Computed values

## TiCoNi2Si4 [Pm]
PET-OMat-S (machine-learned potential) results
volume: 13 Å³ per atom

## Ge5 N8 Sn1 [R-3m]
rev-vdW-DF2 results
volume: 11 Å³ per atom

## intermetallic VW3 [Cmmm], +2.4% biaxial strain parallel to (010)
DFT (r2SCAN) results
volume: 16 Å³ per atom

## hafnium tungsten titanium oxide (HfW2TiO8) [Cmm2], +0.75% biaxial strain parallel to (001)
PET-OMAD-S (machine-learned potential) results
volume: 11 Å³ per atom

## strontium gallium arsenide (SrGa2As2) [P21/c]
PET-OMat-S (machine-learned potential) results
volume: 25 Å³ per atom

## Bi1 Mg1 Sb1 Se4 [C2/m], uniaxial strain ∥ [100]: +2%
DFT (PBE) results
volume: 28 Å³ per atom

## cobalt nickel silicide (CoNiSi2) [Pmn21]
DFT (PBEsol) results
volume: 12 Å³ per atom

## strontium hafnium tin oxide (Sr3Hf2SnO9) [P4/mmm], at 2.5 GPa
DFT (r2SCAN) results
volume: 14 Å³ per atom

## lutetium fluoride (LuF3) [P-3m1], +2.4% biaxial strain parallel to (0001)
DFT (PBE) results
volume: 14 Å³ per atom

## Cu1 Sb1 Se2 [R3m], at 2 GPa
MACE-MPA-0 (machine-learned potential) results
volume: 26 Å³ per atom

## Ge2 Si1 Sn1 [R3m], +2% biaxial strain parallel to (0001)
DFT (PBE) results
volume: 27 Å³ per atom

## AlB2-type NbB2 [P6/mmm]
LAK results
volume: 10 Å³ per atom

## TiVGeSi3 [C2], +1.6% uniaxial strain along [001]
PET-MAD-S 1.6 (machine-learned potential) results
volume: 14 Å³ per atom

## rutile CrO2 [P42/mnm]
SevenNet-l3i5 (machine-learned potential) results
remark: not the ground state
volume: 10 Å³ per atom
experimental value: volume 9.50 Å³/atom (diffraction)

## hafnium zirconium oxide (Hf3ZrO8) [P-4m2]
PET-OMat-S (machine-learned potential) results
volume: 11 Å³ per atom

## hafnium titanium niobium nitride (HfTiNbN3) [P3m1]
DFT (PBE) results
volume: 11 Å³ per atom